DFT results

According to LDA, WIrCoCu (F-43m) (remark: doubtful) has a density of states within about 0.2 eV of the Fermi level of 0.781 states/eV per atom and a largest spin moment on one atom of 0.710 μB.

At the HSE06 level, In7GaP2As6 (Pmm2) shows a theoretical band gap of 0.69 eV.

According to rVV10, MnRhO4 (P2_1) has a density of 5.403 g/cm³, a mean distance to the nearest neighbour of 1.942 Å, a lattice constant a of 2.987 Å, a lattice constant b of 8.775 Å, a lattice constant c of 5.203 Å and a β of the conventional cell of 90.29 °.

According to B3LYP, RbMgCrCl6 (P312) (FM state) has a largest spin moment on one atom of 2.915 μB.

At the PET-OMat-S (machine-learned potential) level, MgMnZn (P4/nmm) (remark: doubtful: it relaxed to a cell whose proportions differ from the given one's by over 8%) shows a formation energy of 0.02 eV per atom.

According to HSE06, BaPbNCl (Pmm2) (at a pressure of 6 GPa) has a density of states within about 0.2 eV of the Fermi level of 0.171 states/eV per atom and a mean Fermi velocity of 4.069 10⁵ m/s.

At the HSE06 level, In7P2As4Sb (R3m) (at a pressure of 2 GPa) shows a theoretical band gap of 0.00 eV.

At the PBEsol level, Cd3Be2Te5 (Imm2) shows a transverse speed of sound in a polycrystal of 1.887 km/s and an elastic Debye temperature of 205.1 K.

According to r2SCAN, Cu4AlGaO7 (P6_3/mmc) has a density of 5.519 g/cm³, a mean distance to the nearest neighbour of 1.926 Å, a lattice constant a of 3.097 Å, a lattice constant c of 33.52 Å and a mean distance from the Cu site to its 4 nearest neighbours of 1.947 Å.

At the PBEsol level, SrSnZr2O6 (R3) (remark: without LO-TO splitting) shows a highest zone-center phonon frequency of 642 cm⁻¹.

At the r2SCAN+rVV10 level, YFe2CoC (P4/mmm) shows a net magnetic moment of 1.18 μB per atom.

At the HSE06+D3(BJ) level, WHfS2Te2 (P-3m1) shows a density of states within about 0.4 eV of the Fermi level of 0.377 states/eV per atom.

According to r2SCAN+rVV10, WZrS2Se2 (P3m1) has a formation energy of -1.04 eV per atom.

At the r2SCAN level, Sc2PdAg (Fm-3m) shows a density of states within about 0.2 eV of the Fermi level of 0.731 states/eV per atom, a mean Fermi velocity of 5.204 10⁵ m/s, a shear modulus (Hill average) of 32.15 GPa, a Young's modulus (Hill average) of 87.53 GPa, an elastic constant C11 of 139.0 GPa and an elastic constant C12 of 88.36 GPa.

At the OFR2 level, TiVCr2N4 (Pm) (remark: doubtful) shows a theoretical band gap of 0.00 eV.

According to PBEsol, BaLuMn2O6 (P4/mmm) (remark: without LO-TO splitting) has a highest zone-center phonon frequency of 686 cm⁻¹.

At the PBEsol level, Sc2Al3BN6 (R3) (+3% biaxial (0001) strain at constant perpendicular cell length) shows a theoretical smallest direct gap of 3.103 eV.

At the CHGNet 0.3.0+D3(BJ) (machine-learned potential) level, β-GaS (P63/mmc) (-0.75% uniaxial strain along [11-20]) shows a volume of 20.6 Å³ per atom. Experimentally, unstrained GaS (P63/mmc) has a volume of 21.57 Å³/atom (diffraction).

According to PBEsol, Mn7Ni3 (C2/m) (remark: not the ground state; doubtful) has a formation energy of -0.04 eV per atom.

At the r2SCAN+D3(BJ) level, C2H4N2O2 (P2_1/c) (at a pressure of 6 GPa) shows a volume of 7.2 Å³ per atom. As measured, C2H4N2O2 (P21/c) at ambient pressure has a volume of 8.97 Å³/atom (100 K, diffraction).

At the HSE12 level, Hf2Ti2In2AlGa (Pmm2) shows a theoretical band gap of 0.00 eV.

According to PBEsol, Hf2TiSiO8 (Cmm2) ((001) in-plane biaxial strain of -2%) (remark: without LO-TO splitting) has a highest zone-center phonon frequency of 875 cm⁻¹.

At the RPA@r2SCAN level, InSbSe2 (R3m) shows a formation energy of -0.28 eV per atom.

At the r2SCAN level, CrPt6Pb (P4/mmm) shows a net magnetic moment of 0.41 μB per atom.